Computed values

[PBEsol] Fe₂₄Ni₂₃Y (Fmmm, #69): highest magnetic moment on any atom = 2.56 μB, magnetization = 1.64 T, magnitude of the spin polarization at the Fermi level = 31 %, energy gain of the FM state over the most stable alternative spin configuration = 60 meV per magnetic atom
[r2SCAN] La₃O₁₂ThTi₂V₂ (P1, #1): highest magnetic moment on any atom = 1.96 μB, magnetization = 0.00 T, energy gain of the FM state over the most stable alternative spin configuration = -4 meV per magnetic atom
[r²SCAN+U] B₆Fe₄O₁₃ (I-42m, #121): highest magnetic moment on any atom = 3.34 μB, magnetization = 0.00 T, energy gain of the FM state over the most stable alternative spin configuration = -30 meV per magnetic atom
[r²SCAN+rVV10] MnIn18Ga17As35Se (Pm): highest magnetic moment on any atom = 4.13 μB
[r2SCAN] CuIr₄O₁₈Sr₅ (P1, #1): highest magnetic moment on any atom = 0.96 μB, magnetization = 0.00 T
[r2SCAN] AlB₃Co₁₀ (Fm-3m, #225): highest magnetic moment on any atom = 1.73 μB, magnetization = 1.06 T, magnitude of the spin polarization at the Fermi level = 68 %, energy gain of the FM state over the most stable alternative spin configuration = 65 meV per magnetic atom
[r2SCAN] CeO₄₀Sn₄TcTi₁₄ (P1, #1): highest magnetic moment on any atom = 1.69 μB, magnetization = 0.00 T, energy gain of the FM state over the most stable alternative spin configuration = -4 meV per magnetic atom
[r²SCAN+U] CoCs₂O₁₂Te₃ (R-3m, #166): highest magnetic moment on any atom = 1.05 μB, magnetization = 0.00 T, energy gain of the FM state over the most stable alternative spin configuration = -2 meV per magnetic atom
[r²SCAN+U] MgFeGe2O6 (C2/c): highest magnetic moment on any atom = 3.46 μB, magnetization = 0.00 T, energy gain of the FM state over the most stable alternative spin configuration = -2 meV per magnetic atom
[r2SCAN] Fe2CoPt (P4/mmm): highest magnetic moment on any atom = 3.19 μB, magnetization = 0.00 T, magnitude of the spin polarization at the Fermi level = 0.00 %, energy gain of the FM state over the most stable alternative spin configuration = -4 meV per magnetic atom
[r2SCAN] Br₈Cl₄SiZr₆ (P-1, #2): highest magnetic moment on any atom = 0.11 μB, magnetization = 0.00 T, energy gain of the FM state over the most stable alternative spin configuration = 3 meV per magnetic atom
[r²SCANh] Ga₃MnNb₁₁O₃₆W (P1, #1) (remark: the magnetic order is undecided): highest magnetic moment on any atom = 4.11 μB, magnetization = 0.10 T
[r²SCANh] 1T-manganese dioxide (P-3m1, #164): highest magnetic moment on any atom = 2.63 μB, magnetization = 1.06 T; vs measured: MnO2 (rutile, P42/mnm): ordered moment 2.34 μB (for Mn, neutron scattering)
[r2SCAN] Fe₃Ga₂ (I4/mmm, #139): highest magnetic moment on any atom = 2.73 μB, magnetization = 1.38 T, magnitude of the spin polarization at the Fermi level = 45 %, energy gain of the FM state over the most stable alternative spin configuration = 18 meV per magnetic atom
[HSE06] GeNiO₆Te (P4₂nm, #102): highest magnetic moment on any atom = 1.71 μB, magnetization = 0.00 T, energy gain of the FM state over the most stable alternative spin configuration = -6 meV per magnetic atom
[r²SCAN+U] Ba₄LiNiO₁₂W₂ (C2/m, #12) (remark: the magnetic order is undecided): highest magnetic moment on any atom = 1.22 μB, magnetization = 0.00 T, energy gain of the FM state over the most stable alternative spin configuration = -1 meV per magnetic atom